Q: What does rigid-ion Morse (force field) give for wurtzite zinc monoxide in P6₃mc (remark: without LO-TO splitting)?
A: The highest-frequency Γ mode without LO–TO splitting is 658 cm⁻¹.
Experimentally, ZnO (P63mc) has a highest zone-centre phonon of 552 cm⁻¹ (the silent B1 mode, at 10 K, by inelastic neutron scattering, on a single crystal).

Task: estimate the PET-MAD-S 1.6 (machine-learned potential) result for a freestanding sheet of GeSe₂ (germanium(IV) selenide) (in-plane ε_xx = ε_yy = +3.2%) (remark: without LO-TO splitting).
Answer: highest-frequency Γ mode without LO–TO splitting 287 cm⁻¹

Q: What does MACE-MPA-0 (machine-learned potential) give for hcp Au in P63/mmc (remark: without LO-TO splitting)?
A: The highest-frequency Γ mode without LO–TO splitting is 129 cm⁻¹.

Q: What does MACE-MPA-0 (machine-learned potential) give for TaTiSi in F4̄3m (remark: without LO-TO splitting)?
A: The highest-frequency Γ mode without LO–TO splitting is 310 cm⁻¹.